compound  symmetry  observed  method  result
beta-magnesium molybdate  -  formation enthalpy -1400.1 kJ/mol (298 K)  PBEsol  formation energy per atom -2.34 eV/atom
rutile titanium dioxide  No. 136  shear modulus 111 GPa (rutile), Young's modulus 283 GPa (rutile, ceramic), Poisson's ratio 0.278 (rutile, single crystal, 298 K, Hill average from single-crystal constants, ultrasonic pulse), C11 271.4 GPa (rutile, single crystal, 298 K, adiabatic), C12 175 GPa (single crystal, 300 K), C13 149.57 GPa (rutile, single crystal, 298 K)  HSE06  G_iso 127 GPa; isotropic modulus of elasticity E 324 GPa; isotropic Poisson's ratio 0.276; elastic stiffness constant C11 302 GPa; elastic stiffness constant C12 195 GPa; elastic stiffness constant C13 172 GPa
scheelite-type lead tungstate  -  -  PBE+U  G_iso 23.2 GPa; isotropic modulus of elasticity E 62.1 GPa; isotropic Poisson's ratio 0.342; elastic stiffness constant C11 101 GPa; elastic stiffness constant C12 59.3 GPa; elastic stiffness constant C13 47.5 GPa
rock-salt europium selenide  -  formation enthalpy -392.4 kJ/mol (rock-salt, 298 K)  vdW-DF-cx  formation energy per atom -2.11 eV/atom
thallium arsenic selenide (Tl3AsSe3)  No. 160  -  vdW-DF3-opt2  bulk modulus B0 23 GPa
zinc-blende gallium arsenide  -  volume 22.59 Å³/atom (diffraction)  r²SCAN  volume per atom 22.7 A^3/atom
CdI2-type titanium dichloride  No. 164  -  PBEsol  volume per atom 20.3 A^3/atom
PbCrO4  P21/c  -  HSE06  G_iso 15.9 GPa; isotropic modulus of elasticity E 40.8 GPa; isotropic Poisson's ratio 0.286; elastic stiffness constant C11 81.4 GPa; elastic stiffness constant C12 9.3 GPa; elastic stiffness constant C13 21.1 GPa